crystal; space group; case; method; remark; theoretical band gap E_g [eV]; experiment
Mo2 Nb1 Ta2 W1(010) slab; Cmm2; 9.2 Å thick; DFT-PBEsol; -; 0.00; -
MoSeTe; P63mc; sheet, 3 layers; DFT-HSE06; doubtful: the run may have ended in a false, metastable or unconverged electronic or spin state; 0.40; -
Ag1 I1 O4(100) slab; I-42m; 7.8 Å thick; DFT-PBEsol; doubtful; 0.28; bulk Ag1 I1 O4 (I41/a): band gap = 1.69 eV (direct)
C1 Mo1 W1(11-20) slab; P3m1; 4.6 Å thick; DFT-PBE; -; 0.00; -
Ge3N4; I-43d; -; DFT-r2SCAN; -; 2.40; -
ordered Ge0.5Si0.5O2; P2_1; -; HSE06@PBE; -; 5.87; -
rock-salt hafnium nitride; -; -; DFT (LDA); -; 0.00; band gap = 0 eV (a metal, no gap)
orthorhombic silver aluminate(010) slab; -; 10.3 Å thick; HSE06@PBE; -; 2.23; bulk AgAlO2 (Pna21): band gap = 2.95 eV (powder)
polar orthorhombic hafnium oxide; Pca2_1; -; RPBE; -; 4.45; HfO2 (P21/c): band gap = 5.9 eV
In3PAsSb; Imm2; (100) surface, 8.7 Å film; DFT-HSE06; -; 1.27; -
wurtzite indium phosphide(11-20) slab; -; 6.2 Å thick; HSE06@PBE; -; 1.90; InP (P63mc): band gap = 1.42 eV (nanostructure, 300 K, photoluminescence)
ordered Sn0.25Si0.25Ge0.5; P-4m2; -; DFT-r2SCAN; -; 0.29; -
antifluorite sodium telluride(110) slab; -; 7.8 Å thick; HSE06@PBE; -; 2.57; -
rhombohedral tungsten disulfide; -; -; DFT-PBE; -; 0.93; optical gap = 2.07 eV (3R)
ordered Sr0.5Ca0.5H2; -; slab model of the (010) surface, ~14 Å thick, indexed on the ordered crystal's axes, outermost H replaced by F; DFT (LDA); -; 2.69; -
In1 N2 Y1(11-20) slab; R-3m; 6.9 Å thick; HSE06@PBE; -; 1.11; -